At the DFT (PBE) level, Co2Ni3Cu2 (R3m) (-1% biaxial strain in the (0001) plane) shows a theoretical band gap of 0.00 eV.

According to GW (G0W0@PBE), Cs3BrI2 (I4/mmm) (biaxial ε∥ = -2.25%, (001) plane) has a theoretical band gap of 6.17 eV.

At the GW (G0W0@PBE) level, Ga2PAs (Pmn2_1) (biaxial ε∥ = +2%, (001) plane) shows a theoretical band gap of 1.58 eV. As measured, unstrained GaP0.5As0.5 (alloy, F-43m) has a band gap of 2.05 eV.

At the DFT (r2SCAN) level, InGaAsSb (Pmm2) (biaxial ε∥ = +0.75%, (010) plane) shows a theoretical band gap of 0.00 eV.

At the hybrid DFT (HSE06) level, orthorhombic germanium monosulfide shows a theoretical band gap of 1.95 eV. In the lab, it shows a band gap of 1.59 eV (single crystal, room-temperature absorption).

According to DFT (PBEsol), pyrite-type platinum diphosphide (Pa-3) (biaxially strained by +3% in the (001) plane, cell otherwise fixed) has a theoretical band gap of 0.81 eV.

At the HSE06@PBE level, Al2InGaO6 (P-6m2) shows a theoretical band gap of 3.55 eV.

At the GW (G0W0@PBE) level, cubic lithium sulfide shows a theoretical band gap of 5.06 eV.

At the HSE06@PBE level, AgYO2 (P6_3/mmc) (biaxial ε∥ = -1.5%, (11-20) plane) shows a theoretical band gap of 4.02 eV.

At the DFT-LDA level, B20 manganese monosilicide (P2_13) (biaxially strained by +1% in the (001) plane, cell otherwise fixed) shows a theoretical band gap of 0.00 eV. In experiments on unstrained MnSi (P213), the band gap is 0 eV (a metal, no gap).

According to hybrid DFT (HSE06), ZrHfO4 (Pnc2) (at the lattice parameters of ZrTiO4) has a theoretical band gap of 6.27 eV.

According to DFT (PBEsol), Co2P (Pnma) has a theoretical band gap of 0.00 eV.

According to MS2, HfSSe (P3m1) (biaxial ε∥ = -0.5%, (0001) plane) has a theoretical band gap of 0.65 eV.

At the PW91 level, potassium tetrabromopalladate(II) (I4/mmm) shows a theoretical band gap of 0.00 eV. As measured, K2PdBr4 (P4/mmm) has an optical gap of 1.82 eV (single crystal, 8 K, optical absorption).

According to HSE06@PBE, trigonal selenium (P3_221) has a theoretical band gap of 1.00 eV. In the lab, it shows a band gap of 1.79 eV (hexagonal (grey, metallic), 300 K).

According to DFT (PBE), gallium phosphide (R-3m) has a theoretical band gap of 0.80 eV. Experimentally, GaP (zinc blende, F-43m) has a band gap of 2.26 eV (indirect).